According to PET-OMat-S (machine-learned potential), AgIn2 [I4/mmm] (Fmmm input geometry) has a cell volume per atom of 24 Å3/atom. Experiment gives AgIn2 (I4/mcm) a volume of 22.17 Å³/atom (diffraction).

At the SevenNet-l3i5 (machine-learned potential) level, AlTaO4 [P1] (Cm order with 62% unlike pairs) shows an energy relative to the Cmc21 ordering of -66.38 meV per atom.

According to PBE+D3(BJ), V2Sn2S7Se [P3m1] (uniaxially strained by +1% along [11-20]) has a magnetization M of 0.2 μB/atom.

At the PET-OMat-S (machine-learned potential) level, FePtNi6 [Cmcm] (-0.75% (010) biaxial strain) shows a strain energy of 1.485 meV per atom and a mean in-plane stress (negative in compression) of -2.740 GPa.

At the DFT-PBEsol level, Ba2ZrTiO6 [Pmm2] (-1% (001) biaxial strain) (remark: doubtful) shows a reciprocal of the direction-averaged inverse hole effective mass of 1.237 m_e.

According to PET-OMat-S (machine-learned potential), CuPt-ordered In2PAs (under 1 GPa) has a cell volume per atom of 28 Å3/atom.

At the PET-OMat-S (machine-learned potential) level, KMnAs [P4/nmm] shows a Hill-averaged shear modulus GH of 15.99 GPa, an aggregate Young's modulus Y (VRH) of 35.81 GPa, a Hill-averaged Poisson ratio of 0.120, a polycrystalline longitudinal sound velocity of 3.231 km s⁻¹, a speed of sound (shear waves, polycrystal) of 2.124 km s⁻¹ and an elastic Debye temperature θD of 232.6 K.

At the MACE-MPA-0+D3(BJ) (machine-learned potential) level, LaSc2RuO6 [R3] shows a cell volume per atom of 13 Å3/atom.

At the DFT-PBE level, boron monophosphide [P63mc] (under 10 GPa) shows a total (electronic + ionic) dielectric constant of 9. When BP (cubic, F-43m) at ambient pressure is measured, the static permittivity is 11 (298 K).

According to PET-MAD-S 1.6 (machine-learned potential), ScTaBi2Cl2 [P2/m] (remark: doubtful: it includes the strain energy of another functional's geometry) has a ΔHf of -0.7 eV per atom.

At the PET-OMat-S (machine-learned potential) level, NbSiC2 [P3m1] (remark: without LO-TO splitting) shows an ω_max(Γ) of 758 cm^-1.

According to DFT-PBE, HfTiMo2 [P2/m] (under 3 GPa) has a cell volume per atom of 17 Å3/atom.

At the r2SCAN+rVV10 level, Sn3SiC2 [P3m1] (+2.4% (0001) biaxial strain) shows a DOS near EF (about ±0.2 eV) of 0.295 states/eV per atom, a strain energy of 15.76 meV per atom and a mean in-plane stress (negative in compression) of 5.207 GPa.

According to DFT-HSE06, Mn2SeTe [P2/m] (uniaxially strained by +1.5% along [001]) has a magnetization M of 0.0 μB/atom.

At the WC level, AgBa3N [P63/mmc] (remark: doubtful: it includes the strain energy of another functional's geometry) shows a ΔHf of -0.3 eV per atom.

According to HSE06@PBE, gamma-germanium(IV) nitride [Fd-3m] has a calculated Eg^dir of 3.371 eV.

According to DFT-PBEsol, BaFe2PAs [I4mm] (+1.5% biaxial strain in the (110) plane) has an out-of-plane strain ε⊥ for the (110) orientation of -0.779 %.

At the mBJ level, SnSiO3 [Amm2] shows a me* of 0.46 m_e.

At the DFT-PBE level, CaMnF4 [I4/mcm] (+2.4% (001) biaxial strain, out-of-plane dimension fixed) (remark: without LO-TO splitting) shows an ω_max(Γ) of 415 cm^-1.

According to DFT-PBE, W3Mn3Pt2 [P-6m2] (+1.5% (11-20) biaxial strain) has a DOS near EF (about ±0.2 eV) of 0.958 states/eV per atom, a strain energy of 8.939 meV per atom and a mean in-plane stress (negative in compression) of 6.565 GPa.

At the DFT-PBE level, δ-niobium mononitride shows a compression modulus of 309 GPa. When it is measured, the bulk modulus is 292 GPa (single crystal, from measured single-crystal elastic constants).

According to DFT-r2SCAN, SiGeO4 [Cmmm] has a ΔHf of -2.4 eV per atom.

According to PET-OMat-S (machine-learned potential), VGeSi [F222] has a Hill-averaged shear modulus GH of 112.8 GPa and an aggregate Young's modulus Y (VRH) of 272.1 GPa.

According to DFT-PBE, NdFe4Ga8 [I4/mmm] has a cell volume per atom of 15 Å3/atom.